{"formula": "rhombohedral MgCd3S2Se2", "sg": "R3m", "case": "fixed MgPb3S2Se2 cell", "xc": "HSEsol", "calculated smallest direct gap [eV]": 1.290}
{"formula": "α-Bi2O3", "case": "-0.8% isotropic strain within the (001) plane", "xc": "evGW0@PBEsol", "calculated smallest direct gap [eV]": 3.533, "experiment": "unstrained Bi2O3 (β, tetragonal, P-421c): band gap 2.58 eV"}
{"formula": "Cs2NaScH6", "sg": "Fm-3m", "xc": "MS-PBEl", "calculated smallest direct gap [eV]": 3.574}
{"formula": "monoclinic K4HClBr2", "sg": "P2/m", "xc": "HSE06", "calculated smallest direct gap [eV]": 5.013}
{"formula": "tetragonal K2ScBO4", "sg": "I-4", "xc": "DD-RSH-CAM", "calculated smallest direct gap [eV]": 7.481}
{"formula": "HfTiN2S", "sg": "I4mm", "case": "-1% biaxial strain in the (001) plane", "xc": "LDA", "calculated smallest direct gap [eV]": 0.553}
{"formula": "tetragonal Tl2ZnF4", "sg": "I4/mmm", "case": "fixed K2ZnF4 cell", "xc": "HSE06", "calculated smallest direct gap [eV]": 4.586}
{"formula": "orthorhombic SnGe8Si3", "sg": "Pmm2", "xc": "HSE06", "calculated smallest direct gap [eV]": 0.680, "hole mass (harmonic mean over directions) [m_e]": 0.117}
{"formula": "monoclinic InPbI2Br", "sg": "Cm", "xc": "HSE06", "calculated smallest direct gap [eV]": 2.162}
{"formula": "orthorhombic Ta2O5", "sg": "Cmmm", "case": "+2.4% isotropic strain within the (100) plane", "xc": "DD-RSH-CAM+SOC", "calculated smallest direct gap [eV]": 5.131, "experiment": "unstrained Ta2O5 (Amm2): band gap 4.0 eV (powder, diffuse reflectance)"}
{"formula": "Ga4SnSb2S", "sg": "I-42m", "xc": "TASK", "calculated smallest direct gap [eV]": 0.698}
{"formula": "GaAlSeS", "sg": "P3m1", "case": "-2% biaxial strain in the (0001) plane", "xc": "DD-r2SCANH", "calculated smallest direct gap [eV]": 3.626}
{"formula": "monoclinic Mo2WSe6", "sg": "Cm", "case": "pressurized to 0.5 GPa", "xc": "HSE06+D3", "calculated smallest direct gap [eV]": 1.682}
{"formula": "Mg3SrO4", "sg": "Cmmm", "xc": "HSE06", "calculated smallest direct gap [eV]": 4.866}
{"formula": "orthorhombic MgSn2S2Se", "sg": "Immm", "xc": "SCAN0", "calculated smallest direct gap [eV]": 1.953}
{"formula": "HfZrS3Se", "sg": "Cm", "xc": "optPBE-vdW", "calculated smallest direct gap [eV]": 0.848}
{"formula": "rhombohedral NaNbS3", "sg": "R-3", "xc": "DD-RSH-CAM", "calculated smallest direct gap [eV]": 2.399}
{"formula": "cubic Ca6HfS8", "sg": "Fm-3m", "xc": "optB88-vdW", "calculated smallest direct gap [eV]": 2.252}
{"formula": "tetragonal Mg3BN3", "sg": "P4/mmm", "case": "+1.5% isotropic strain within the (001) plane", "xc": "r²SCAN", "calculated smallest direct gap [eV]": 0.743}
{"formula": "tetragonal Ba2Mg2P2O", "sg": "I4/mmm", "xc": "HSE06", "calculated smallest direct gap [eV]": 1.118}
{"formula": "K3LuBr6", "sg": "R3", "xc": "HISS+SOC", "calculated smallest direct gap [eV]": 6.155}
{"formula": "Pb2CdS2Se", "sg": "P-3m1", "xc": "HSE12s", "calculated smallest direct gap [eV]": 1.257}
{"formula": "Ruddlesden–Popper K2SrTa2O7", "case": "pressurized to 3 GPa", "xc": "GGA-PBEsol", "calculated smallest direct gap [eV]": 2.462}
{"formula": "delafossite LaCuO2", "sg": "R-3m", "case": "+2% [11-20] uniaxial strain", "xc": "HSE06", "calculated smallest direct gap [eV]": 3.925, "energy relative to the unstrained cell [meV/atom]": 2.772, "uniaxial stress, positive in tension [GPa]": 2.446}
{"formula": "tetragonal NaCa2AsO", "sg": "P4/mmm", "xc": "HSE06", "calculated smallest direct gap [eV]": 1.715}
{"formula": "tetragonal PtSO4", "sg": "I-4", "xc": "mBJ", "calculated smallest direct gap [eV]": 2.458}
{"formula": "monoclinic ScInSe2O6F2", "sg": "Pm", "xc": "HSE06", "calculated smallest direct gap [eV]": 5.250}
{"formula": "trigonal ZrPt2S2Se4", "sg": "P3m1", "case": "[11-20], [1-100] shear strain component = +1.5%", "xc": "HISS", "remark": "doubtful", "calculated smallest direct gap [eV]": 1.083}
{"formula": "TiSi2C3", "sg": "Pmm2", "case": "on the lattice of ZrSi2C3", "xc": "LDA", "calculated smallest direct gap [eV]": 1.131}
{"formula": "trigonal BaZrV2O8", "sg": "P-3m1", "xc": "DSH", "calculated smallest direct gap [eV]": 6.237}
{"formula": "cubic AlVO4", "sg": "F-43m", "case": "+2% isotropic strain within the (001) plane", "xc": "DD-RSH-CAM", "calculated smallest direct gap [eV]": 8.380}
{"formula": "triclinic Ag2Ga2SeSTe2", "sg": "P1", "xc": "HSE06", "calculated smallest direct gap [eV]": 1.409}